compound & symmetry & system & experimental value & functional & remark & result \\
\hline
TaScBa$_2$O$_6$ & No. 123 & (001)-plane biaxial strain: -3.6% & unstrained TaScBa2O6 (Fm-3m): band gap 4.66 eV (powder, diffuse reflectance) & HSE06+D3(BJ)-ATM & - & calculated band gap E$_g$ 2.38 eV \\
Cs2LiCoF6 & R-3m & +2% biaxial strain in the (0001) plane & - & PBEsol & - & V/N 16.0 Å3/atom \\
Co$_2$TiZrAs$_2$ & No. 115 & - & - & LDA & - & θ$_D$ from elastic constants 482.0 K \\
NbRuO$_4$ & No. 65 & under uniaxial strain of +1.6% in the [100] direction & - & PBE & - & unit-cell edge length a 6.805 angstrom; b-axis length 6.750 angstrom; lattice parameter c 3.021 angstrom; ρ$_{calc}$ 6.173 g cm⁻³; mean nearest-neighbor separation 2.023 angstrom; shortest bond length from O to its first coordination sphere 2.014 angstrom \\
trigonal Se & No. 154 & - & a = 4.366, c = 4.959 Å (hexagonal, 298 K), density 4.79 g/cm³ (metallic, 298 K) & PBE+D3(BJ) & - & unit-cell edge length a 4.061 angstrom; lattice parameter c 5.134 angstrom; ρ$_{calc}$ 5.365 g cm⁻³; mean nearest-neighbor separation 2.444 angstrom; shortest bond length from Se to its first coordination sphere 2.444 angstrom; largest Se–ligand distance in the first coordination shell 2.444 angstrom \\
InBr & - & ultrathin sheet & - & HSE06@PBE & - & calculated E$_g$^dir 3.092 eV \\
NbVO$_4$ & No. 65 & uniaxial strain ∥ [010]: +3%, transverse dimensions constant & - & PBE & - & net spin moment 0.32 Bohr magnetons per atom \\
GaFe$_2$InO$_6$ & No. 164 & (10$\bar{1}$0)-plane biaxial strain: +1.5% & - & PBE & doubtful & density of states within about 0.2 eV of the Fermi energy 0.566 states/eV per atom; spin polarisation of the electronic states near the Fermi level 25.21 % \\
AlGaNiRu & No. 99 & (001)-plane biaxial strain: -1% & - & LDA & - & density of states within about 0.2 eV of the Fermi energy 0.345 states/eV per atom; average electron speed at the Fermi level 5.422 10⁵ m/s; elastic strain energy 2.778 meV per atom; mean in-plane stress σ$_∥$ (positive = tensile) -3.410 GPa \\
Si & I4/mmm & started as Immm & - & RPBE & - & density of states within about 0.2 eV of the Fermi energy 0.401 states/eV per atom; average electron speed at the Fermi level 17.86 10⁵ m/s \\
PdTiCu$_2$ & No. 123 & cell parameters taken from Cu$_2$ZrPd & - & LDA & - & density of states within about 0.2 eV of the Fermi energy 1.150 states/eV per atom; average electron speed at the Fermi level 2.437 10⁵ m/s \\
Ga$_3$Co & No. 136 & under uniaxial strain of +1% in the [100] direction & unstrained Ga3Co (P42/mnm): volume 15.60 Å³/atom (diffraction) & SevenNet-l3i5 (machine-learned potential) & - & V/N 16.0 Å3/atom \\
beta-Ag$_2$Te & No. 14 & - & volume 22.56 Å³/atom (297 K, diffraction) & PBEsol & - & V/N 21.8 Å3/atom \\
GeSb$_2$Se$_2$Te$_2$ & - & ultrathin sheet, under an in-plane biaxial strain of +1.5% & - & PBE & doubtful & E$_{vac}$ − E$_{VBM}$ 5.84 eV \\
Hf3Nb2N5 & R-3m & - & - & PBEsol & - & V/N 11.0 Å3/atom \\
BaSrTi2O6 & Fm-3m & - & - & PBEsol & - & unit-cell edge length a 7.865 angstrom; ρ$_{calc}$ 5.689 g cm⁻³; mean nearest-neighbor separation 2.129 angstrom \\
ZrGeO$_4$ & No. 31 & (100)-plane biaxial strain: -1.5% & - & MS2 & - & average electron effective mass 0.40 m₀ \\
Mo3CrN4 & C2/m & +0.5% uniaxial strain along [0001] & - & PET-OMat-S (machine-learned potential) & - & V/N 9.7 Å3/atom \\
ordered Sn$_{0.25}$Si$_{0.25}$Ge$_{0.5}$ & No. 156 & at a pressure of 1.5 GPa & - & LDA & - & density of states within about 0.2 eV of the Fermi energy 0.066 states/eV per atom \\
Cr$_2$ZrHf$_2$N$_5$ & No. 160 & (0001)-plane biaxial strain: +1% & - & PBEsol & - & net spin moment 0.47 Bohr magnetons per atom \\
Zr$_2$BiLiO$_6$ & No. 123 & - & - & PBEsol & doubtful & harmonic mean of the directional hole effective masses 1.641 m₀ \\
EuPr4ZnTl2 & I4/mcm & - & - & PBE+U & - & formation energy -0.23 eV atom⁻¹ \\
PdCoF$_4$ & No. 65 & - & - & PBE & - & V/N 13.2 Å3/atom \\
Mo2WS9 & P-3m1 & - & - & PBE+U & - & density of states within about 0.4 eV of the Fermi energy 0.711 states/eV per atom \\
LiHNb2O6 & R3 & - & - & SevenNet-0 (machine-learned potential) & - & formation energy -2.13 eV atom⁻¹ \\
NbO$_2$ & No. 141 & under uniaxial strain of -1.5% in the [001] direction & unstrained NbO2 (I41/a): volume 11.68 Å³/atom (diffraction) & MACE-MPA-0 (machine-learned potential) & - & V/N 12.7 Å3/atom \\
GeBiSbTe4 & - & sheet, +4.8% biaxial strain in its plane & - & RPBE & doubtful & WF 5.49 eV \\
CuTh$_2$ & No. 140 & - & volume 26.00 Å³/atom (diffraction) & PBEsol & - & V/N 24.4 Å3/atom \\
TiCl$_4$ & No. 15 & - & - & r²SCAN+D3(BJ) & - & calculated band gap E$_g$ 2.64 eV \\
Mg$_2$GeSiN$_4$ & No. 7 & under uniaxial strain of -2% in the [100] direction & - & LDA & - & largest Si–ligand distance in the first coordination shell 1.765 angstrom; mean ε$_{trans}$ 0.473 % \\
Bi4Te3SSe2 & Pm & -3% uniaxial strain along [001] & - & HSE06@PBE & - & calculated E$_g$^dir 0.931 eV \\
Hf$_3$GeO$_8$ & No. 12 & - & - & PBEsol & - & harmonic mean of the directional hole effective masses 2.004 m₀ \\